Ga8PAs5Sb2 (R3m, no. 160), same cell size and shape as Al8PAs5Sb2 by HSE06 hybrid DFT => theoretical minimum direct band gap 0.298 eV
TiPt2In (P4/mmm, no. 123), same cell size and shape as ScPt2In by r2SCAN meta-GGA => basal-plane ρλ 13.16 10⁻¹⁶ Ω m², (ρλ)_c 15.78 10⁻¹⁶ Ω m²
YCoAl2 (Cmcm, no. 63) by AM05 => theoretical energy gap 0.0 eV
In7PAs6 (R3m, no. 160), +2% uniaxial strain parallel to [11-20] by SevenNet-0+D3(BJ) (machine-learned potential) => minimum optical phonon frequency ω_min at the Γ point (imaginary modes negative) 22.75 1/cm
LiHgBiF6 (P3), +1% uniaxial strain along [0001], other dimensions held by HISS => theoretical minimum direct band gap 6.283 eV
Cs2KIn2I5 (C2/m, no. 12) by DFT-LDA => formation energy -1.4 eV atom⁻¹
ZnGeO3 (R-3c, no. 167) by DFT (PBEsol) => G_Hill 36.53 GPa, E_VRH 99.68 GPa, c11 238.6 GPa, c12 143.5 GPa, c13 71.99 GPa
CaCO3 (Imm2, no. 44) by DFT (PBEsol) => atomic volume 12 A^3/atom [measured: CaCO3 (R-3c): volume = 12.27 Å³/atom (diffraction)]
Y2NaAgS4 (Pm, no. 6) by DFT-LDA => formation energy -1.7 eV atom⁻¹
B3AlP3As (Amm2, no. 38), pressurized to 1.5 GPa by GFN1-xTB (tight binding) (remark: without LO-TO splitting) => highest-frequency Γ mode without LO–TO splitting 710 1/cm
Zn5S4Te (P3m1, no. 156) by MACE-MPA-0 (machine-learned potential) => atomic volume 22 A^3/atom
RbNaAuSb (Ama2, no. 40) by EV93 => theoretical energy gap 1.1 eV
SbPO2F6 (P-1, no. 2) by r2SCAN+D3(BJ) => formation energy -2.5 eV atom⁻¹
Rh5Zn (P4/mmm, no. 123) by r2SCAN+D3(BJ)-ATM => DOS within ~0.4 eV of EF 1.179 states/eV per atom
Mo2Cu (I4/mmm, no. 139) by PET-MAD-S 1.6 (machine-learned potential) => atomic volume 15 A^3/atom
AgZn2BO4 (I-42m, no. 121) by rVV10 => hole effective mass (harmonic mean over directions) 1.452 m_e
CaLa2Cu (R-3m) by optB88-vdW => theoretical energy gap 0.0 eV
zinc-blende HgSe (F-43m), -1.5% uniaxial strain along [111] by DFT (PBEsol) (remark: without LO-TO splitting) => highest-frequency Γ mode without LO–TO splitting 127 1/cm [measured: unstrained HgSe (F-43m): highest zone-centre phonon = 132 cm⁻¹ (far-infrared reflectivity)]
Li3TaO4 (C2/m, no. 12), -2% biaxial strain parallel to (001) by DFT (PBEsol) => minimum optical phonon frequency ω_min at the Γ point (imaginary modes negative) 124.5 1/cm, lattice thermal conductivity at 300 K, averaged over x, y and z 9.804 W/m-K, directionally averaged lattice thermal conductivity at 300 K without isotope scattering 9.844 W/m-K
RuS2 (Pnnm) by r2SCAN meta-GGA => atomic volume 15 A^3/atom [measured: RuS2 (Pa-3): volume = 14.72 Å³/atom (diffraction)]
La2B3C (Imm2, no. 44) by PET-OMAD-S (machine-learned potential) => minimum optical phonon frequency ω_min at the Γ point (imaginary modes negative) 104.2 1/cm
B3N2As (R32, no. 155) by rev-vdW-DF2 => atomic volume 13 A^3/atom
V2SSeTe2 (P3m1, no. 156) by BEEF-vdW => formation energy -0.5 eV atom⁻¹
Cs3RbAg2Bi2 (Pm, no. 6) by r2SCAN+rVV10 => hole effective mass (harmonic mean over directions) 1.769 m_e
Sc3Tl2InS6 (C2/m) by PET-MAD-S 1.6 (machine-learned potential) => formation energy -1.6 eV atom⁻¹
Ca2GeSiN4 (I-4, no. 82) by MACE-MPA-0+D3(BJ) (machine-learned potential) => atomic volume 12 A^3/atom
NaGeO6I (P312, no. 149), -3% biaxial strain parallel to (0001) by PET-OMat-S (machine-learned potential) (remark: without LO-TO splitting) => highest-frequency Γ mode without LO–TO splitting 696 1/cm
GaAl3As2Sb2 (P3m1, no. 156), +3.38% shear deformation between [0001] and [11-20] by PBEsol+D3(BJ) (remark: doubtful: the gap is so narrow that the bands may be crossed or inverted) => theoretical minimum direct band gap 0.036 eV
NbRuSi2 (P4/nmm, no. 129) by r2SCAN meta-GGA => minimum optical phonon frequency ω_min at the Γ point (imaginary modes negative) 117.7 1/cm
Ir2NiAu2 (R-3m) by r2SCAN meta-GGA => volumetric mass density 18.64 g/cm³, mean nearest-neighbor separation 2.649 angstrom, cell length a 2.782 angstrom, lattice parameter c 33.39 angstrom, avg. NN distance at the Au site (12 neighbors) 2.777 angstrom
TaRu (Pmmn, no. 59), same cell size and shape as MoRu by WC => DOS within ~0.2 eV of EF 1.165 states/eV per atom, Fermi velocity averaged over the Fermi surface 3.833 10⁵ m/s
Mg7HgO8 (R-3m, no. 166) by DFT (PBEsol) => theoretical minimum direct band gap 1.435 eV